First-principles data

| compound | space group | case | functional | remark | result | expt. |
|---|---|---|---|---|---|---|
| CdBe2SSe2 | Cmc2_1, orthorhombic | - | r²SCAN+rVV10 | - | calculated electronic band gap 3.09 eV | - |
| SnAuNi | I4/mmm, tetragonal | +0.75% uniaxial strain parallel to [100] | DFT-LDA | - | calculated electronic band gap 0.00 eV | - |
| NbZn2Al3 | P4/mmm | - | TM | doubtful: the cell isn't fully relaxed | mean atomic volume 15.6 Å^3/atom | - |
| Ti3C2N | P-3m1, trigonal | - | optB86b-vdW | - | mean atomic volume 9.9 Å^3/atom | - |
| Zn3CdSe2Te2 | Pm, monoclinic | - | PET-MAD-S 1.6 (machine-learned potential) | - | G_H 22.48 GPa; Young's modulus (Voigt–Reuss–Hill average) 58.53 GPa; Poisson's ratio (Voigt–Reuss–Hill average) 0.302; aggregate compressional wave velocity V_P 3.784 km/s; v_t (polycrystal) 2.016 km/s; Debye temperature from elastic constants 223.3 K | - |
| CrB4 | Immm | +1.6% uniaxial strain along [100] | HSE06 hybrid DFT | without LO-TO splitting | highest optical phonon frequency at Γ 992 cm-1 | - |
| In3Al4P4As3 | R3m | - | r2SCAN meta-GGA | without LO-TO splitting | highest optical phonon frequency at Γ 454 cm-1 | - |
| Al4V2Hf | I4/mmm, tetragonal | lattice fixed to that of HfV2Ga4 | r2SCAN meta-GGA | - | calculated electronic band gap 0.00 eV | - |
| Li4HfS4 | I-42m | - | DFT (PBEsol) | - | harmonic mean of the directional hole effective masses 1.520 m0; G_H 13.41 GPa; Young's modulus (Voigt–Reuss–Hill average) 34.45 GPa; elastic tensor component C11 60.21 GPa; elastic tensor component C12 14.58 GPa | - |
| InLa2SrN | P4/mmm, tetragonal | - | PET-OMat-S (machine-learned potential) | without LO-TO splitting | highest optical phonon frequency at Γ 263 cm-1 | - |
| orthorhombic V2O5 | Pmmn, orthorhombic | (001)-plane biaxial strain: +1%, cell clamped out of plane | DFT (PBEsol) | without LO-TO splitting | highest optical phonon frequency at Γ 1028 cm-1 | unstrained V2O5 (layered V2O5 (PDF 41-1426), Pmmn): highest zone-centre phonon 996 cm⁻¹ (powder, operando Raman spectroscopy) |
| Si6MoWCo4 | I4/mmm, tetragonal | - | HSE06 hybrid DFT | - | calculated electronic band gap 0.00 eV | - |
| AuAgBaSe2 | Cmme, orthorhombic | - | HSE06 hybrid DFT | - | calculated electronic band gap 1.47 eV | - |
| MgTeO4 | I-4 | - | HSE06 hybrid DFT | - | mean atomic volume 22.8 Å^3/atom | - |
| CoInCu2Se4 | I-42m, tetragonal | - | HSE12 | - | DOS within ~0.2 eV of E_F 0.216 states/eV per atom; spin polarization near the Fermi level 99.70 %; largest single-site spin moment (m_max) 2.605 μ_B | - |
| InSbO4 | F-43m, cubic | - | vdW-DF2 | without LO-TO splitting | highest optical phonon frequency at Γ 820 cm-1 | - |